| Formula | Symmetry | observed | Functional | Atomic volume [Å³ per atom] |
|---|---|---|---|---|
| PdSe₂Br₆ | P1̄ | - | r²SCAN+rVV10 | 30.1 |
| Cr₂O₃F | P2₁ | - | r²SCAN+U | 10.0 |
| CrPCl₈ | C2/c | - | r²SCAN+rVV10 | 25.2 |
| chromium(II) orthosilicate (Cr₂SiO₄) | Fddd | volume = 10.89 Å³/atom (diffraction) | r²SCAN+rVV10 | 10.7 |
| CaSnBr₄ | Pmc2₁ | - | r²SCAN+rVV10 | 28.6 |
| Cs₃CrSe₃ | P6₃/mcm | - | DFT (PBE) | 41.1 |
| KBa(CO₃)F | P6̄m2 | - | r²SCAN+rVV10 | 18.4 |
| RbZnBr₃ | Pm3̄m | - | DFT (r2SCAN) | 28.9 |
| AgCuBr₄ | P1̄ | - | r²SCAN+rVV10 | 25.8 |
| GdPt2 | Pnma | GdPt2 (Fd-3m): volume = 18.54 Å³/atom (diffraction) | DFT (r2SCAN) | 20.0 |
| SrFeCuAs2 | I-4m2 | - | DFT (r2SCAN) | 19.9 |
| La2U2O9 | P-3m1 | - | DFT (PBEsol) | 13.7 |
| CsAu2As | R-3m | - | DFT (r2SCAN) | 37.6 |
| sodium nitrate (NaNO₃) | P1̄ | NaNO3 (R-3c): volume = 12.48 Å³/atom (293 K, diffraction) | DFT (r2SCAN) | 12.7 |
| Cr₄O₃(AsO₄)₂ | P1̄ | - | r²SCAN+U | 10.7 |
| Bi₄I | C2/m | - | r²SCAN+D4 | 37.8 |
| rhombohedral silver antimony telluride | - | AgSbTe2 (P4/mmm): volume = 27.91 Å³/atom (293 K, diffraction) | DFT (r2SCAN) | 28.4 |
| Cr(OH)2 | C2/m | - | DFT (r2SCAN) | 9.0 |
| LiZn₂InSe₄ | I4̄2m | - | DFT (r2SCAN) | 24.3 |
| Cs2RuO2Cl4 | I4/mmm | - | DFT (PBE) | 31.6 |
| TmAgF₄ | P4/nbm | - | DFT (r2SCAN) | 13.8 |
| Cs₂KMnCl₆ | I4/mmm | - | r²SCAN+U+rVV10 | 30.1 |
| LaAcAg₂As₄ | Cmm2 | - | r²SCAN+rVV10 | 23.5 |
| ScNiSn | P6₃/mmc | ScNiSn (Pnma): volume = 18.03 Å³/atom (diffraction) | DFT (r2SCAN) | 18.2 |
| CuVCl3 | R-3c | - | r²SCAN+U | 20.1 |
| RbFe2O4 | C2/m | - | r²SCAN+U | 14.6 |
| WFeAl4 | F222 | - | DFT (r2SCAN) | 14.4 |
| RbTa(PO4)2 | C2/m | - | DFT (r2SCAN) | 15.8 |
| Na2SO4 | I-42m | Na2SO4 (Cmcm): volume = 12.57 Å³/atom (diffraction) | DFT (PBE) | 16.7 |
| sodium hydrogen sulfide (NaHS) | Ama2 | - | DFT (r2SCAN) | 22.0 |
| ThCoC | P4₂/mmc | - | DFT (r2SCAN) | 16.6 |
| PbAlSnBr7 | P3 | - | optB86b-vdW | 35.2 |